Simulation summary

- RuNi3Si2 (space group P4mm, No. 99): MS2 V/N 11.5 Å³/atom
- K2ThBr6 (space group P-31m, No. 162), uniaxially strained by +2% along [11-20], zero transverse strain: HSEsol calculated direct band gap 5.532 eV
- La3Y3Li3Mg2Al (space group Imm2, No. 44): HSEsol D(E) averaged from about 0.4 eV below to about 0.4 eV above E_F 0.915 states/eV per atom
- Sr2ScSbO6 (space group C2/m, No. 12): hybrid DFT (HSE06) (remark: doubtful) orientationally averaged effective hole mass (harmonic average) 1.835 m_e
- PbCd2S2Se (space group Cmc21): OFR2 (remark: doubtful: it includes the strain energy of another functional's geometry) E_form -0.61 eV/atom
- PdGaO2 (space group P63/mmc, No. 194): DFT (r2SCAN) E_form -1.43 eV/atom
- AlP (space group P42/mnm, No. 136), biaxial ε_∥ = +3%, (100) plane: hybrid DFT (HSE06) calculated band gap E_g 2.10 eV; vs measured: unstrained AlP (F-43m): band gap = 2.45 eV (300 K, indirect absorption edge)
- Ag2ZnPbTe4 (space group I-4, No. 82): N12 calculated band gap E_g 0.00 eV
- MnRh2Al3 (space group P4/mmm, No. 123): MS1 V/N 13.0 Å³/atom
- ZrAgInAl (space group Pmmm, No. 47): optB88-vdW E_form -0.29 eV/atom
- hexagonal Na3Sb (space group P63/mmc): PET-OMAD-S (machine-learned potential) V/N 28.9 Å³/atom; vs measured: volume = 29.48 Å³/atom (diffraction)
- Fe2CoGe (space group P4/mmm, No. 123), biaxial ε_∥ = -0.5%, (100) plane: HISS magnetic moment 2.01 μB/atom; vs measured: unstrained Fe2CoGe (F-43m): saturation moment per atom = 1.25 μB (polycrystal, 5 K, SQUID magnetometry at 5 T)
- YSeO (space group Cmce, No. 64): DFT (PBEsol) E_form -2.61 eV/atom
- AgGaTe2 (space group R3m, No. 160), constrained to the AgInTe2 lattice: hybrid DFT (HSE06) (remark: without LO-TO splitting) highest Γ-point phonon frequency 218 cm^-1
- Hg3BeSe2Te2 (space group Pmm2, No. 25): DFT (LDA) calculated band gap E_g 0.00 eV
- TiMo2Ni9 (space group Fmmm, No. 69): DFT (r2SCAN) E_form -0.17 eV/atom
- Hg3ZnS2Te2 (space group Pmm2, No. 25): Stillinger-Weber (force field) (remark: without LO-TO splitting) highest Γ-point phonon frequency 409 cm^-1
- ZrAuZn4 (space group P6/mmm, No. 191): SevenNet-0 (machine-learned potential) frequency of the lowest Γ-point optical mode (negative values denote imaginary frequencies) 55.25 cm^-1
- MgZnO2 (space group P3m1, No. 156), uniaxial [0001] strain of +4.5%: M06-2X calculated direct band gap 6.651 eV; vs measured: MgZnO2 (alloy, P63mc): band gap = 4.5 eV (film)
- W2Cu3Zn (space group P4/mmm, No. 123), constrained to the W2Ir3Zn lattice: DFT (PBEsol) ρλ figure of merit for c-axis transport 22.92 10⁻¹⁶ Ω m²
- Ba2RuZnO6 (space group Fm-3m, No. 225): DFT (PBEsol) (remark: not the ground state) polycrystalline longitudinal elastic wave velocity v_l 5.679 km/s, transverse elastic wave velocity in the polycrystal 2.978 km/s, θ_D from the mean sound velocity 423.3 K
- CsLiCu2Br4 (space group I222): PBEsol+D3(BJ) calculated direct band gap 2.613 eV
- LiO (space group P42/mnm, No. 136), uniaxial [100] strain of +1.6%: BLYP frequency of the lowest Γ-point optical mode (negative values denote imaginary frequencies) 138.8 cm^-1
- Cu4Si (space group I4/m, No. 87): DFT (r2SCAN) E_form -0.05 eV/atom